## rhombohedral BaTiO3 (space group R3m), +1% biaxial strain in the (0001) plane
PBE results
remark: without LO-TO splitting
highest-frequency Γ mode without LO–TO splitting: 541 cm⁻¹
expt.: unstrained BaTiO3 (R3m): highest zone-centre phonon 522 cm⁻¹ (single crystal, Raman scattering)

## MgCdZn2S4 (space group #156), under biaxial strain of +1% in the (0001) plane
PBEsol results
remark: without LO-TO splitting
highest-frequency Γ mode without LO–TO splitting: 374 cm⁻¹

## TiTa (space group #65), under biaxial strain of +1% in the (001) plane
PBEsol results
remark: without LO-TO splitting
highest-frequency Γ mode without LO–TO splitting: 176 cm⁻¹

## hcp Au (space group #194), under biaxial strain of +0.5% in the (11-20) plane
PBE results
remark: without LO-TO splitting
highest-frequency Γ mode without LO–TO splitting: 130 cm⁻¹

## La2InAl2Sb (space group #44)
PET-OMat-S (machine-learned potential) results
remark: without LO-TO splitting
highest-frequency Γ mode without LO–TO splitting: 335 cm⁻¹

## In4GaSb5 (space group #160)
PET-OMat-S (machine-learned potential) results
remark: without LO-TO splitting
highest-frequency Γ mode without LO–TO splitting: 191 cm⁻¹

## TiWCoAl5 (space group #123)
SevenNet-l3i5 (machine-learned potential) results
remark: without LO-TO splitting
highest-frequency Γ mode without LO–TO splitting: 383 cm⁻¹

## Hf3TiO8 (space group #121)
PBE results
remark: without LO-TO splitting
highest-frequency Γ mode without LO–TO splitting: 726 cm⁻¹

## PtS2 (space group P-3m1), -0.8% biaxial strain in the (0001) plane
LDA results
remark: without LO-TO splitting
highest-frequency Γ mode without LO–TO splitting: 338 cm⁻¹
expt.: PtS2 (P-3m1): highest zone-centre phonon 343 cm⁻¹ (film, Raman)

## GeHfO4 (space group #65), -2.4% [001] uniaxial strain, lateral dimensions fixed
SevenNet-l3i5 (machine-learned potential) results
remark: without LO-TO splitting
highest-frequency Γ mode without LO–TO splitting: 779 cm⁻¹

## monoclinic InSe, under 0.5 GPa
PBE+D3(BJ) results
remark: doubtful: this method may have relaxed the cell to another structure than the given one; without LO-TO splitting
highest-frequency Γ mode without LO–TO splitting: 209 cm⁻¹
expt.: InSe (gamma (layered), R3m) at ambient pressure: highest zone-centre phonon 227 cm⁻¹ (Raman)

## Hf3Mo2Ga3 (space group #193)
PET-OMat-S (machine-learned potential) results
remark: without LO-TO splitting
highest-frequency Γ mode without LO–TO splitting: 257 cm⁻¹

## HfNbO4 (space group Pc)
PET-OMat-S (machine-learned potential) results
remark: without LO-TO splitting
highest-frequency Γ mode without LO–TO splitting: 685 cm⁻¹

## rock-salt HfC, under biaxial strain of +2% in the (001) plane
PET-OMAD-S (machine-learned potential) results
remark: without LO-TO splitting
highest-frequency Γ mode without LO–TO splitting: 426 cm⁻¹

## CuAu-ordered Ga2PAs (space group P-4m2)
PBE results
remark: without LO-TO splitting
highest-frequency Γ mode without LO–TO splitting: 331 cm⁻¹

## SnSiC2 (space group P-4m2)
PBE results
remark: without LO-TO splitting
highest-frequency Γ mode without LO–TO splitting: 679 cm⁻¹

## SrFCl (space group #129), fixed SrFBr cell
PBE results
remark: without LO-TO splitting
highest-frequency Γ mode without LO–TO splitting: 281 cm⁻¹

## rock-salt SnP
PBE+D3(BJ) results
remark: without LO-TO splitting
highest-frequency Γ mode without LO–TO splitting: 141 cm⁻¹

## Ge2SSe (space group #166)
PBEsol results
remark: without LO-TO splitting
highest-frequency Γ mode without LO–TO splitting: 202 cm⁻¹

## SnNiPF (space group #123)
PBEsol results
remark: without LO-TO splitting
highest-frequency Γ mode without LO–TO splitting: 359 cm⁻¹

## omeiite (OsAs2) (space group #58), under biaxial strain of +1.5% in the (010) plane
MACE-MPA-0 (machine-learned potential) results
remark: without LO-TO splitting
highest-frequency Γ mode without LO–TO splitting: 289 cm⁻¹

## GeSiO4 (space group #82)
PET-MAD-S 1.6 (machine-learned potential) results
remark: without LO-TO splitting
highest-frequency Γ mode without LO–TO splitting: 1011 cm⁻¹

## KRbAu2 (space group Fm-3m), -0.8% biaxial strain in the (001) plane
PBE results
remark: without LO-TO splitting
highest-frequency Γ mode without LO–TO splitting: 96 cm⁻¹

## Co3PdSi4 (space group #146)
MACE-MPA-0 (machine-learned potential) results
remark: without LO-TO splitting
highest-frequency Γ mode without LO–TO splitting: 388 cm⁻¹